Computed values

LDA predicts that Rb₂TeBrCl₅ [I4mm] has an E_f of -1.46 eV/atom.
r2SCAN+rVV10 predicts that YSc2In2N5 [Imm2] has an E_f of -1.27 eV/atom.
revPBE+D3 predicts that alpha-La₂S₃ (remark: doubtful: it includes the strain energy of another functional's geometry) has an E_f of -2.32 eV/atom. When it is measured, the formation enthalpy is -1184.1 kJ/mol (rhomb, 298 K).
PBE+D3 gives rocksalt KF (remark: doubtful: it includes the strain energy of another functional's geometry) an E_f of -2.82 eV/atom. In the lab, KF (Fm-3m) shows a formation enthalpy of -567 kJ/mol (298.15 K, National Bureau of Standards evaluated thermochemical data).
GGA-PBEsol gives BaSrTi₂O₆ [Fm3̄m] an E_f of -3.24 eV/atom.
LDA gives B20 PtAl [P213] (remark: doubtful: it includes the strain energy of another functional's geometry) an E_f of -1.06 eV/atom. Measurements on it find a formation enthalpy of -47.95 kcal/mol, or -1.04 eV/atom (298 K).
GGA-PBE gives Sc5Al2N7 [C2/m] (remark: doubtful: it includes the strain energy of another functional's geometry) an E_f of -1.63 eV/atom.
PET-MAD-S 1.6 (machine-learned potential) predicts that TaNb2N3 [R32] has an E_f of -1.37 eV/atom.